Calculated properties

When KCo4Se4 in I4/mmm, no. 139 is calculated with DFT (r2SCAN), the calculated band gap is 0.00 eV.
We ran G0W0 with spin-orbit coupling on Sr2HgF6 in I4/mmm and found that its calculated band gap is 5.68 eV.
We ran HSEsol on LiBaSb in P-6m2, no. 187 and found that its calculated band gap is 1.14 eV.
We ran hybrid DFT (HSE06) on Nb2Co2GaSb in P-4m2, no. 115 and found that its calculated band gap is 0.71 eV.
When CsRbSe in R-3m is calculated with r2SCAN+rVV10, the calculated band gap is 2.08 eV.
We ran hybrid DFT (HSE06) on Li6AlSb3 in Imm2, no. 44 and found that its calculated band gap is 1.04 eV.
When AgBi3S5 in C2/m is calculated with DFT (LDA), the calculated band gap is 0.28 eV. Experiment gives AgBi3S5 (C2/m) a band gap of 0.6 eV (polycrystal, 295 K, diffuse reflectance absorption edge).
When CaSO4 in R3m is calculated with hybrid DFT (HSE06), the calculated band gap is 7.40 eV.